spinel MgV₂O₄ [Fd3̄m] by PBEsol (remark: not the ground state) -> average DOS within approximately ±0.4 eV of the Fermi level 0.647 states/eV per atom, DOS spin polarization near E_F 73.28 %, largest atomic spin magnetic moment 1.706 μB [expt.: ordered moment 0.47 μB (for V, the component along c, at a low temperature, by neutron diffraction, on a single crystal)]
NpAl3 [Pm-3m] by r2SCAN (remark: not the ground state) -> average DOS within approximately ±0.4 eV of the Fermi level 1.002 states/eV per atom, DOS spin polarization near E_F 53.66 %, largest atomic spin magnetic moment 3.285 μB [expt.: ordered moment 1.3 μB (polycrystal, for Np, neutron diffraction and 237Np Mössbauer spectroscopy)]
MnFe4Co3 [R-3m], neutral Fe-on-Mn antisite, 32-atom cell by r2SCAN -> average DOS within approximately ±0.4 eV of the Fermi level 0.418 states/eV per atom, DOS spin polarization near E_F -27.01 %, net spin magnetization integrated over the cell 76.63 μB, largest atomic spin magnetic moment 3.263 μB
rhombohedral Nb₂VWC₃ [R3m], neutral vacant C site (site 3 of 3), supercell size: 28 atoms by HSEsol -> average DOS within approximately ±0.4 eV of the Fermi level 0.424 states/eV per atom